{"formula": "ReSSe", "sg": "P-3m1", "xc": "PBE+D3(BJ)", "density [g/cm³]": 9.232, "mean distance to the nearest neighbour [Å]": 2.432, "lattice constant a [Å]": 3.149, "lattice constant c [Å]": 12.45, "mean distance from the Re site to its 6 nearest neighbours [Å]": 2.469}
{"formula": "hcp Ru", "case": "-1% isotropic strain within the (0001) plane", "xc": "GFN1-xTB (tight binding)", "lowest optical phonon at the zone centre (negative if imaginary) [cm⁻¹]": 159.3}
{"formula": "MoCrN3F3", "sg": "Cm, #8", "xc": "GGA-PBEsol", "volume [Å³/atom]": 14.2}
{"formula": "ordered Ba0.5Sr0.5ZrO3", "sg": "Pmm2, #25", "xc": "MACE-MPA-0 (machine-learned potential)", "volume [Å³/atom]": 15.1}
{"formula": "Al2Ga2Pr", "sg": "I4/mmm, #139", "xc": "GGA-PBE", "energy of formation [eV/atom]": -0.49}
{"formula": "Co2Fe3O5", "sg": "R-3m, #166", "case": "[0001] axis strained uniaxially by -0.5%", "xc": "GGA-PBEsol", "lattice constant a [Å]": 3.067, "density [g/cm³]": 6.467, "mean distance to the nearest neighbour [Å]": 2.103, "shortest distance from Co to its first shell of neighbours [Å]": 2.096, "longest distance from Co to its first shell of neighbours [Å]": 2.115}
{"formula": "Li7AgO4", "sg": "P-43m", "xc": "GGA-PBE", "energy of formation [eV/atom]": -1.53}
{"formula": "Mo2WV2C5", "sg": "R-3m, #166", "case": "in the unit cell of V2WNb2C5", "xc": "GGA-PBEsol", "mean distance to the nearest neighbour [Å]": 2.135, "mean distance from the Mo site to its 6 nearest neighbours [Å]": 2.184}
{"formula": "Au2LiSb2", "sg": "I4/mmm, #139", "xc": "PET-OMAD-S (machine-learned potential)", "energy of formation [eV/atom]": -0.06}
{"formula": "Sn2CuPd", "sg": "P-3m1, #164", "xc": "GGA-PBEsol", "density [g/cm³]": 8.910, "mean distance to the nearest neighbour [Å]": 2.638, "lattice constant a [Å]": 4.084, "mean distance from the Pd site to its 8 nearest neighbours [Å]": 2.720}
{"formula": "RuZrSr2O6", "sg": "I4/m, #87", "case": "+3.6% isotropic strain within the (001) plane", "xc": "r²SCAN", "lattice constant a [Å]": 5.871, "lattice constant c [Å]": 7.953, "density [g/cm³]": 5.616, "mean distance to the nearest neighbour [Å]": 2.150, "shortest distance from O to its first shell of neighbours [Å]": 1.935, "longest distance from O to its first shell of neighbours [Å]": 2.123}
{"formula": "BiCaLi", "sg": "F-43m, #216", "xc": "GGA-PBEsol", "elastic constant C44 [GPa]": 12.11, "Poisson's ratio (Hill average)": 0.300, "longitudinal speed of sound in a polycrystal [km/s]": 3.196, "transverse speed of sound in a polycrystal [km/s]": 1.709, "elastic Debye temperature [K]": 181.7}
{"formula": "ordered Mg0.5Cd0.25Zn0.25O", "sg": "Pm, #6", "xc": "AM05", "mean electron mass [m_e]": 0.24}
{"formula": "P2Se3", "sg": "P21/c", "case": "+2.4% uniaxial strain along [100], other dimensions held", "xc": "PBE+D3(BJ)", "energy relative to the unstrained cell [meV/atom]": 2.328, "uniaxial stress, positive in tension [GPa]": 1.465}
{"formula": "matlockite-type NdOCl", "xc": "GGA-PBEsol", "lattice constant a [Å]": 3.957, "lattice constant c [Å]": 6.701, "density [g/cm³]": 6.195, "mean distance to the nearest neighbour [Å]": 2.553, "measured": "a = 4.024, c = 6.774 Å (295 K, powder X-ray diffraction)"}
{"formula": "Pb2CdI6", "sg": "P3m1", "xc": "rev-vdW-DF2", "lattice constant a [Å]": 4.440, "lattice constant c [Å]": 21.09, "density [g/cm³]": 5.940, "mean distance to the nearest neighbour [Å]": 3.173}
{"formula": "HgK4CS", "sg": "R3m, #160", "case": "+2% isotropic strain within the (0001) plane", "xc": "GGA-PBEsol", "lattice constant a [Å]": 5.480, "lattice constant c [Å]": 24.86, "density [g/cm³]": 3.090, "mean distance to the nearest neighbour [Å]": 2.703, "shortest distance from Hg to its first shell of neighbours [Å]": 1.994, "longest distance from Hg to its first shell of neighbours [Å]": 1.994}
{"formula": "LaBa2AsO6", "sg": "C2/m, #12", "case": "in the unit cell of Ba2LaSbO6", "xc": "GGA-PBEsol", "mean distance to the nearest neighbour [Å]": 2.182, "mean distance from the As site to its 6 nearest neighbours [Å]": 1.911}
{"formula": "NbHf2SiO8", "sg": "Cmm2, #35", "xc": "MACE-MPA-0 (machine-learned potential)", "energy of formation [eV/atom]": -3.11}
{"formula": "SnGaS2", "sg": "R-3m, #166", "case": "at 7.5 GPa", "xc": "GGA-PBEsol", "density of states within about 0.2 eV of the Fermi level [states/eV per atom]": 0.388, "mean Fermi velocity [10⁵ m/s]": 6.507}
{"formula": "VLi2SbO6", "sg": "P4/m, #83", "xc": "GGA-PBEsol", "mean electron mass [m_e]": 0.35}
{"formula": "MnCd4Se5", "sg": "R3m, #160", "case": "at 4 GPa", "xc": "revPBE", "net moment [μB/atom]": 0.50}
{"formula": "SnMnNa2Te4", "sg": "Cm, #8", "xc": "GGA-PBE", "energy of formation [eV/atom]": -0.44}
{"formula": "orthorhombic Ti2La2O7", "sg": "Cmc21, #36", "xc": "r²SCAN", "remark": "doubtful", "hole mass (harmonic mean over directions) [m_e]": 3.948}
{"formula": "ordered AlP0.5As0.25Sb0.25", "sg": "P-42m, #111", "xc": "rSCAN", "energy of formation [eV/atom]": -0.55}
{"formula": "NbVO5", "sg": "Cm", "case": "+1.5% biaxial strain in the (001) plane", "xc": "rev-vdW-DF2", "computed band gap [eV]": 1.60}
{"formula": "MoSBr", "sg": "F-43m, #216", "xc": "GGA-PBE", "lattice constant a [Å]": 10.07, "density [g/cm³]": 5.410, "mean distance to the nearest neighbour [Å]": 2.496}
{"formula": "MnTe", "sg": "Fm-3m, #225", "xc": "GGA-PBEsol", "remark": "not the ground state", "volume [Å³/atom]": 21.8, "measured": "MnTe (P63/mmc): volume 25.25 Å³/atom (diffraction)"}
{"formula": "clinoenstatite (MgSiO3)", "sg": "P21/c, #14", "case": "-0.8% isotropic strain within the (010) plane", "xc": "rigid-ion Morse (force field)", "volume [Å³/atom]": 10.6, "measured": "unstrained MgSiO3 (P21/c): volume 10.46 Å³/atom (diffraction)"}
{"formula": "TiGeN2O", "sg": "Cm", "case": "+4.5% shear strain between [001] and [010]", "xc": "PET-MAD-S 1.6 (machine-learned potential)", "energy relative to the unstrained cell [meV/atom]": 2.649, "shear stress [GPa]": 1.352}
{"formula": "Sn3SrBa2O9", "sg": "Pm, #6", "case": "in the unit cell of Ba2SrTi3O9", "xc": "HSEsol", "computed smallest direct gap [eV]": 3.917}
{"formula": "ordered ZnS0.4Se0.6", "sg": "I-4m2, #119", "xc": "GGA-PBE", "volume [Å³/atom]": 22.1}